Mg2Cu (Fddd): calculated and measured properties

Resistivity at 300 K
- expt.: 11.9 μΩ cm (298 K)
- calculated, r2SCAN meta-GGA: 6.4 μΩ cm

Band gap
- expt.: 0 eV (metallic, no gap)
- calculated, BEEF-vdW: 0.00 eV
- calculated, DFT (PBEsol): 0.00 eV
- calculated, WC: 0.00 eV
- calculated, r2SCAN meta-GGA: 0.00 eV
- calculated, r2SCAN+rVV10: 0.00 eV
- calculated, DFT-LDA: 0.00 eV
- calculated, DFT (PBE): 0.00 eV
- calculated, optB88-vdW: 0.00 eV
- calculated, LAK: 0.00 eV

Formation energy
- expt.: -26.4 kJ/mol, or -0.09121 eV/atom (formation enthalpy, powder, solution calorimetry in liquid tin)
- expt.: -29.41 kJ/mol, or -0.1016 eV/atom (formation enthalpy, calorimetry)
- expt.: -28.8 kJ/mol, or -0.0995 eV/atom (formation enthalpy, 298 K)
- expt.: -29 kJ/mol, or -0.099 eV per atom (formation enthalpy, by calorimetry)
- calculated, r2SCAN meta-GGA: -0.095 eV/atom
- calculated, DFT-LDA: -0.107 eV/atom
- calculated, PET-OMat-S (machine-learned potential): -0.115 eV/atom
- calculated, r2SCAN+D4: -0.071 eV/atom
- calculated, PBE0: -0.112 eV/atom
- calculated, DFT (PBE): -0.115 eV/atom
- calculated, DFT (PBEsol): -0.098 eV/atom
- calculated, revTPSS: -0.057 eV/atom
- calculated, BLYP: -0.187 eV/atom
- calculated, vdW-DF3-opt2: -0.114 eV/atom
- calculated, vdW-DF2: -0.167 eV/atom
- calculated, rVV10: -0.111 eV/atom
- calculated, optB86b-vdW: -0.107 eV/atom
- calculated, HSE06 hybrid DFT: -0.111 eV/atom

Volume
- expt.: 18.22 Å³/atom (diffraction)
- calculated, HSE06 hybrid DFT: 18.25 Å³/atom
- calculated, DFT (PBE): 18.21 Å³/atom
- calculated, AM05: 17.71 Å³/atom
- calculated, vdW-DF2: 18.93 Å³/atom
- calculated, OFR2: 17.36 Å³/atom
- calculated, PBE+D3: 17.18 Å³/atom
- calculated, DFT (PBEsol): 17.62 Å³/atom
- calculated, rVV10: 18.19 Å³/atom
- calculated, B3LYP: 18.47 Å³/atom
- calculated, revPBE: 18.74 Å³/atom
- calculated, vdW-DF-cx: 17.89 Å³/atom
- calculated, DFT-LDA: 16.84 Å³/atom
- calculated, r2SCAN0: 17.91 Å³/atom
- calculated, r2SCAN meta-GGA: 17.74 Å³/atom